DFT results

Within RPBE, AgVO2(IO3)2 (Pccn) (remark: it relaxed far from the starting structure) is found to have a V/N of 19.3 A^3/atom.

WTe2 (Pmn21) was studied in vdW-DF3-opt2, where its V/N equals 25.9 A^3/atom.

tungsten tetrachloride (C2/m) was studied in B3LYP, where its V/N equals 53.3 A^3/atom.

zirconium tin carbide MAX phase was studied in r²SCANh, where its V/N equals 18.0 A^3/atom.

In experiments on NbCo2 (Fd-3m), the volume is 12.95 Å³/atom (diffraction). C15 NbCo2 (Fd-3m) was studied in PBE0, where its V/N equals 13.7 A^3/atom.

Experiment gives ZrB2 (P6/mmm) a volume of 10.18 Å³/atom (diffraction). Within r²SCAN, AlB2-type zirconium diboride (P6/mmm) is found to have a V/N of 10.3 A^3/atom.

Measurements on NaBr (Fm-3m) find a volume of 26.64 Å³/atom (diffraction). rock salt sodium bromide was studied in BLYP, where its V/N equals 28.7 A^3/atom.

Within optB86b-vdW, ytterbium hexaboride (Pm-3m) is found to have a V/N of 9.9 A^3/atom.

In experiments on CdGeP2 (I-42d), the volume is 22.15 Å³/atom (diffraction). cadmium germanium phosphide chalcopyrite was studied in revPBE+D3, where its V/N equals 21.9 A^3/atom.

double perovskite Ca2AlNbO6 was studied in r²SCAN, where its V/N equals 11.1 A^3/atom.

Measurements on LiZnP (F-43m) find a volume of 16.08 Å³/atom (diffraction). half-Heusler lithium zinc phosphide was studied in PBE, where its V/N equals 15.8 A^3/atom.

When YbIn3 (Pm-3m) is measured, the volume is 24.60 Å³/atom (diffraction). Within HSEsol, L12 YbIn3 is found to have a V/N of 24.3 A^3/atom.

Experiment gives AlN (P63mc) a volume of 10.43 Å³/atom (diffraction). aluminum nitride (F-43m) was studied in LDA, where its V/N equals 10.2 A^3/atom.

Ti3GeC2 (P6_3/mmc) was studied in r²SCAN, at 300 K with vibrations, where its V/N equals 12.4 A^3/atom.

Measurements on Mg7Si4O14(OH)2 (Pmma) find a volume of 9.28 Å³/atom (diffraction). Within LDA, Mg7Si4O14(OH)2 (C2) is found to have a V/N of 9.0 A^3/atom.

Experiment gives KOH (P21/c) a volume of 14.04 Å³/atom (diffraction). Within rVV10, potassium hydroxide (P2_1/c) is found to have a V/N of 13.7 A^3/atom.

Measurements on Tl2CeP2S7 (P21/c) find a volume of 25.06 Å³/atom (175 K, diffraction). Tl2CeP2S7 (P21/c) was studied in r²SCANh, where its V/N equals 26.4 A^3/atom.

When Sb2Te3 (R-3m) is measured, the volume is 31.97 Å³/atom (302 K, diffraction). rhombohedral antimony telluride (R-3m) was studied in PBEsol, where its V/N equals 31.5 A^3/atom.

In experiments on BiVO4 (I41/amd), the volume is 14.63 Å³/atom (diffraction). Within optB86b-vdW, tetragonal zircon bismuth vanadate (I4_1/amd) is found to have a V/N of 14.4 A^3/atom.

When Cu12Sb4S13 (I-43m) is measured, the volume is 19.00 Å³/atom (295 K, diffraction). Within optB86b-vdW, Cu12Sb4S13 (I-43m) is found to have a V/N of 18.9 A^3/atom.

Within PBEsol, Li3Al2 (R-3m) is found to have a V/N of 15.9 A^3/atom.

Experimentally, SrH2 (Pnma) has a volume of 14.93 Å³/atom (293 K, diffraction). Within revTPSS, cotunnite-type strontium hydride is found to have a V/N of 14.7 A^3/atom.

In experiments on CuAlS2 (I-42d), the volume is 18.38 Å³/atom (diffraction). chalcopyrite copper aluminum disulfide (on the r2SCAN structure) was studied in AFQMC (remark: in a supercell of 8 atoms, carried to the infinite crystal by the RPA), where its V/N equals 18.4 A^3/atom.

When PbBr2 (Pnma) is measured, the volume is 30.34 Å³/atom (diffraction). Within B3LYP, cotunnite-type PbBr2 (Pnma) is found to have a V/N of 61.0 A^3/atom.

Within LDA, HfAu (P4/nmm) is found to have a V/N of 18.3 A^3/atom.

Within rev-vdW-DF2, Pd2In3 (P-3m1) is found to have a V/N of 20.2 A^3/atom.

A15 Mo3Al (Pm-3n) was studied in r²SCAN-L, where its V/N equals 15.2 A^3/atom.

Measurements on LiMgPO4 (Pnma) find a volume of 10.05 Å³/atom (diffraction). Within PBE, lithium magnesium phosphate (Pnma) is found to have a V/N of 10.4 A^3/atom.

As measured, AuTeI (P21/c) has a volume of 32.36 Å³/atom (diffraction). Within vdW-DF2, AuTeI (P2_1/c) is found to have a V/N of 38.1 A^3/atom.

In experiments on ZnS (P63mc), the volume is 19.81 Å³/atom (diffraction). 2H-zinc sulfide was studied in r²SCAN, where its V/N equals 19.6 A^3/atom.

When CuBr (F-43m) is measured, the volume is 23.03 Å³/atom (diffraction). γ-copper(I) bromide (F-43m) was studied in HSE06, where its V/N equals 23.5 A^3/atom.

In the lab, ScNi2 (Fd-3m) shows a volume of 13.84 Å³/atom (diffraction). ScNi2 (Fd-3m) was studied in PBE, where its V/N equals 13.8 A^3/atom.